First-principles data

At the SevenNet-l3i5 (machine-learned potential) level, monoclinic Li6SbAsO8 (P2, monoclinic) shows a shear modulus (Hill average) of 58.36 GPa, a Young's modulus (Hill average) of 145.0 GPa, a Poisson's ratio (Hill average) of 0.242, a longitudinal speed of sound in a polycrystal of 6.478 km/s, a transverse speed of sound in a polycrystal of 3.778 km/s and an elastic Debye temperature of 593.3 K. According to vdW-DF, tetragonal TiNbO4 (I-4m2, tetragonal) (+2.4% biaxial strain in the (001) plane, other dimensions held) has a density of states within about 0.2 eV of the Fermi level of 0.574 states/eV per atom, a spin polarisation near the Fermi level of 76.72 %, a largest spin moment on one atom of 0.502 μB, an energy relative to the unstrained cell of 17.66 meV/atom and a mean in-plane stress, positive in tension of 8.625 GPa. According to DFT-PBE, cubic NiTi2 (Fm-3m, cubic) has a density of states within about 0.2 eV of the Fermi level of 1.867 states/eV per atom, a shear modulus (Hill average) of 12.54 GPa, a Young's modulus (Hill average) of 36.34 GPa, an elastic constant C11 of 152.2 GPa, an elastic constant C12 of 101.1 GPa and an elastic constant C44 of 7.45 GPa. According to GW (G0W0@PBE), CuAu-ordered GaAlN2 (P-4m2) (-0.5% biaxial strain in the (110) plane) has a calculated band gap of 3.85 eV. At the DFT-PBE level, tetragonal In2CO (P4/mmm, tetragonal) (+2% biaxial strain in the (001) plane, other dimensions held) shows a mean distance to the nearest neighbour of 2.324 Å, a shortest distance from C to its first shell of neighbours of 2.324 Å and a longest distance from C to its first shell of neighbours of 2.480 Å. Experimentally, SiC (P63mc) has a volume of 10.36 Å³/atom (6-layer polytype, diffraction). According to GFN1-xTB (tight binding), moissanite-6H (SiC) (started as P63mc) has a volume of 11.3 Å³/atom. At the optB88-vdW level, trigonal HfTe2 (P-3m1, trigonal) shows a density of states within about 0.2 eV of the Fermi level of 0.195 states/eV per atom, a mean Fermi velocity of 3.745 10⁵ m/s, a shear modulus (Hill average) of 18.20 GPa, a Young's modulus (Hill average) of 44.40 GPa, an elastic constant C11 of 76.46 GPa and an elastic constant C12 of 15.87 GPa. At the DFT (r2SCAN) level, orthorhombic ZrNbW2N4 (Pmm2, orthorhombic) (-1.5% biaxial strain in the (001) plane) shows a longest distance from N to its first shell of neighbours of 2.270 Å and a strain normal to the (001) plane of 1.051 %.